Experiment gives Si (Fd-3m) a volume of 20.02 Å³/atom (300 K, diffraction). According to DFT (r2SCAN), hexagonal diamond Si has a volume of 20.2 Å^3/atom.

Measurements on GaS (P63/mmc) find an ionisation energy of 6.5 eV (ultraviolet photoemission in ultrahigh vacuum). At the MS2 level, a sheet of GaS (R3m) (4 layers) shows an ionization potential (IP) of 5.88 eV.

According to DFT-PBEsol, the Nᵢ⁰ defect in Ag (calculated in a cell of 27 atoms) has a mean density of states in a window of roughly ±0.4 eV centred on EF of 0.273 states/eV per atom.

At the MACE-MPA-0 (machine-learned potential) level, Si₂GeN₄ (Fd-3m, cubic) shows a volume of 8.9 Å^3/atom.

At the DFT-PBE level, a (10-10)-oriented surface of wurtzite CdSe (7.5-Å-thick slab) (remark: doubtful: it includes the strain energy of another functional's geometry) shows a surface energy σ of 0.23 J/m².

According to DFT (r2SCAN), a (10-10) film of AlN (about 8 Å thick, with In for the outermost Al) has an EA of 4.07 eV.

In the lab, the (111) surface of Pd (Fm-3m) shows a work function of 5.55 eV ((111) face). According to optB88-vdW, a (111)-oriented surface of Pd (9.1-Å-thick slab) has a work function Φ of 5.58 eV.

According to DFT-PBEsol, a (11-20)-oriented surface of InGaAlAs₃ (P3m1, trigonal) (4.2-Å-thick slab) has a theoretical VBM–CBM gap of 1.82 eV.

At the DFT-PBE level, the Zn_Mg defect in MgAl₃ (Cmmm, orthorhombic) (1 out of 8) shows a substitutional energy of -0.10 eV.

When Te (A8, P3121) is measured, the work function is 4.73 eV (thermionic). At the DFT (LDA) level, a (111)-oriented surface of Te (Pm-3m, cubic) (3.6-Å-thick slab) shows a work function Φ of 4.25 eV.

As measured, CdF2 (Fm-3m) has an ionisation energy of 11.7 eV (photoemission threshold, Ar-sputtered and annealed surface, UPS). At the DFT-PBEsol level, a (111)-oriented surface of fluorite CdF₂ (Fm-3m, cubic) (15.9-Å-thick slab) shows an ionization potential (IP) of 8.22 eV.

Experimentally, GeS (orthorhombic (GeS-type, Pnma)) has an ionisation energy of 5.7 eV (photoemission). According to rev-vdW-DF2, a sheet of orthorhombic GeS (Pnma) (3 layers) has an ionization potential (IP) of 5.11 eV.

At the DFT-PBE level, the Sbᵢ⁰ defect in AlSb (Cmc2₁, orthorhombic) (Al-rich chemical potentials, 32 atoms per supercell, biaxial ε∥ = +1.2% in (11-20)) shows a ΔEf of 2.64 eV.

According to PW91, a (11-20)-oriented surface of WC-type MoN (P-6m2, hexagonal) (8.6-Å-thick slab) has a mean density of states in a window of roughly ±0.2 eV centred on EF of 0.623 states/eV per atom.

According to DFT-PBEsol, a sheet of Zr2Te3Se has a work function Φ of 4.93 eV.

According to DFT-PBEsol, the (110) surface of TiCo2Al (P4/mmm) (4.1 Å film) has a mean density of states in a window of roughly ±0.2 eV centred on EF of 0.852 states/eV per atom.